DFT results

- KAuSe (#63), (010) facet, 4.1 Å film: HSEsol electron affinity (EA) 1.6 eV
- AgHg2InTe4 (#121), Li atom occupying a Hg lattice site, 1 in 8: MACE-MPA-0 (machine-learned potential) energy of substitution -1.3 eV
- VMoAs4 (#8), (010) facet, 9.8 Å film: HSE12s vacuum work function 4.7 eV
- SrRu2O6 (#162), C atom occupying an O lattice site, 16.7% C: r2SCAN+rVV10 calculated width of the largest electronic gap close to EF 0.457 eV [observed: undoped SrRu2O6 (P-31m): band gap 0.4 eV (single crystal, 10 K, Ru L3 RIXS)]
- TiSiO4 (#65): HSE06 hybrid DFT calculated minimum direct energy gap 2.656 eV
- V2CrS6 (#2), In atom occupying a Cr lattice site, 1 in 4: rVV10 (remark: doubtful) energy of substitution 1.5 eV
- NiZnAl4 (#70), Sn atom occupying an Al lattice site, 1 in 16: HSE06 hybrid DFT energy of substitution 0.4 eV
- Au3Sb2 (P21/c), Ga substituting for Au (6-fold site), 1 in 18: DFT (PBEsol) cell length a 4.345 Å, b 8.043 Å, lattice parameter c 6.933 Å, average of the 6 shortest interatomic distances from the doping site 2.640 Å, per-atom volume change ΔV/V0 -0.218 %
- KIBr2 (R-3m): DFT (PBEsol) lowest optical phonon frequency at Γ (imaginary shown as negative) 52.74 1/cm
- α′-Ag3In (Pm-3m), (311) surface, 5.0 Å film: DFT (PBEsol) (remark: doubtful) electronic density of states near the Fermi level (within about 0.2 eV) 0.279 states/eV per atom
- TaW6Mo (#65), neutral W monovacancy (site 2 of 3), 32-atom cell: MGGAC electronic density of states near the Fermi level (within about 0.4 eV) 0.437 states/eV per atom
- Sc2Pd8Zn2In3Ga (#71): MACE-MPA-0 (machine-learned potential) (remark: doubtful: it relaxed to a cell whose proportions differ from the given one's by over 8%) transverse elastic wave velocity in the polycrystal 1.755 km/s, Debye temperature ΘD from the average sound velocity 231.0 K
- 1T-PtSe2: rMGGAC electronic density of states near the Fermi level (within about 0.4 eV) 0.165 states/eV per atom
- cubic perovskite SrSiO3, Ca atom occupying a Sr lattice site, 1 in 8: optB88-vdW (remark: doubtful: it includes the strain energy of another functional's geometry) energy of substitution -0.4 eV
- Sc4ZrCu (#123), neutral Cu interstitial, 24-atom cell: DFT (PBEsol) electronic density of states near the Fermi level (within about 0.4 eV) 1.246 states/eV per atom
- NaC (#71), (010) facet, 8.1 Å film: DFT (PBEsol) surface energy per unit area 0.6 J/m2
- NaReF6 (Fm-3m), (001) surface, 8.4 Å film: HSE06 hybrid DFT (remark: doubtful: differences from other cells or methods may come from unequal k-meshes, smearings or other settings) electron affinity (EA) 5.7 eV
- Mg4In3 (#176): DFT (PBEsol) formation energy -0.1 eV per atom
- Rb2FeSe2O6 (#166): r2SCAN meta-GGA cell length a 5.625 Å, lattice parameter c 19.30 Å
- Fe2Ir (#63), (001) facet, 10.1 Å film: PET-OMat-S (machine-learned potential) (remark: not the ground state) surface energy per unit area 2.1 J/m2
- MgZn7SeTe7 (Cm), neutral Te interstitial, 32-atom cell, from the pure elements: HSE06 hybrid DFT (remark: doubtful: it includes the strain energy of another functional's geometry) E_f 2.7 eV
- K2CrOF5 (#15), neutral K monovacancy, 36-atom cell: r2SCAN+rVV10 net μ_spin per cell 3 μB, largest on-site spin moment 0.780 μB
- CdHgZnTe3 (#156), neutral Te monovacancy (site 6 of 6), 36-atom cell: HSE06 hybrid DFT mean outward NN displacement Δr around the defect -0.411 Å, largest atomic shift in the host crystal 0.711 Å
- NbVCu2Ge4 (P4mm), Mo substituting for V, 1 in 4: vdW-DF3-opt1 (remark: doubtful: it includes the strain energy of another functional's geometry) energy of substitution 0.4 eV
- melilite-type Sr2MnSi2O7: PBEsol+DMFT max. long-lived d moment (PM state) 4.836 μB, instantaneous d-shell moment (maximum over sites) 4.853 μB
- β′-MoO3, Ru atom occupying a Mo lattice site (site 2 of 2), 1 in 8: r2SCAN meta-GGA (remark: doubtful) largest on-site spin moment 0.857 μB
- Sr8Ca (#139), (001) facet, 5.9 Å film: DFT (PBEsol) (remark: doubtful) electronic density of states near the Fermi level (within about 0.2 eV) 1.262 states/eV per atom
- C3N2H4I (#12), two-dimensional crystal, 1 layer: HSE06+D3 calculated Eg 3.7 eV
- Rb2KTlBr4 (#10), neutral Br monovacancy (next to 2 K, 3 Rb and 1 Tl), 32-atom cell, from the pure elements: DFT-LDA (remark: doubtful: it includes the strain energy of another functional's geometry) E_f 4.6 eV
- ScInSe2 (#166): r2SCAN meta-GGA formation energy -1.4 eV per atom
- CdZn2Te3 (#20): HSE06 hybrid DFT calculated width of the largest electronic gap close to EF 1.932 eV, calculated HOMO-LUMO gap 1.932 eV
- PdAg (#187), (11-20) facet, 8.4 Å film: r2SCAN meta-GGA mean NN distance 2.729 Å, distance between the top and bottom atomic planes of the slab 7.073 Å, shortest nearest-neighbor distance 2.658 Å